At the DFT (PBEsol) level, Rb$_2$InGaSe$_4$ (I$\bar{4}$2m, no. 121) (remark: without LO-TO splitting) shows a highest-frequency Γ mode without LO–TO splitting of 253 cm⁻¹.
According to rigid-ion Morse (force field), Li$_8$TiGeO$_8$ (Amm2, no. 38) (remark: without LO-TO splitting) has a highest-frequency Γ mode without LO–TO splitting of 863 cm⁻¹.
At the MACE-MPA-0+D3(BJ) (machine-learned potential) level, TiGeO$_4$ (F$\bar{4}$3m, no. 216) (under an applied pressure of 4.5 GPa) (remark: without LO-TO splitting) shows a highest-frequency Γ mode without LO–TO splitting of 1018 cm⁻¹.
According to DFT (PBEsol), GeHfO$_3$ (Pm$\bar{3}$m, no. 221) (under an applied pressure of 3 GPa) (remark: without LO-TO splitting) has a highest-frequency Γ mode without LO–TO splitting of 672 cm⁻¹.
According to PET-OMat-S (machine-learned potential), AgTa2Sb3 (P-4m2) (remark: without LO-TO splitting) has a highest-frequency Γ mode without LO–TO splitting of 197 cm⁻¹.
According to MEAM (force field), TiAl$_2$ (Cmmm, no. 65) (ε_[001] = +1.5%, uniaxial) (remark: without LO-TO splitting) has a highest-frequency Γ mode without LO–TO splitting of 370 cm⁻¹.
According to DFT (r2SCAN), a sheet of BiInSe3 (remark: without LO-TO splitting) has a highest-frequency Γ mode without LO–TO splitting of 198 cm⁻¹.
At the DFT (PBEsol) level, ordered Cd$_{0.5}$Mg$_{0.5}$Te (P3m1, no. 156) ((0001)-plane biaxial strain: +1.6%) (remark: without LO-TO splitting) shows a highest-frequency Γ mode without LO–TO splitting of 238 cm⁻¹.
According to DFT (PBE), marcasite-type RuAs2 (Pnnm) (+3% biaxial strain in the (001) plane) (remark: without LO-TO splitting) has a highest-frequency Γ mode without LO–TO splitting of 266 cm⁻¹.
At the PBE+D3(BJ) level, BiSbSe$_3$ (R3m, no. 160) (remark: without LO-TO splitting) shows a highest-frequency Γ mode without LO–TO splitting of 194 cm⁻¹.
When BeTe (F-43m) is measured, the highest zone-centre phonon is 461 cm⁻¹ (film, Raman scattering). At the SCAN level, beryllium telluride (BeTe) (F$\bar{4}$3m, no. 216) (remark: without LO-TO splitting) shows a highest-frequency Γ mode without LO–TO splitting of 468 cm⁻¹.
When Si (Fd-3m) is measured, the highest zone-centre phonon is 15.56 THz (diamond, Raman spectroscopy). At the GFN1-xTB (tight binding) level, diamond cubic Si (Fd-3m) (remark: without LO-TO splitting) shows a highest-frequency Γ mode without LO–TO splitting of 440 cm⁻¹.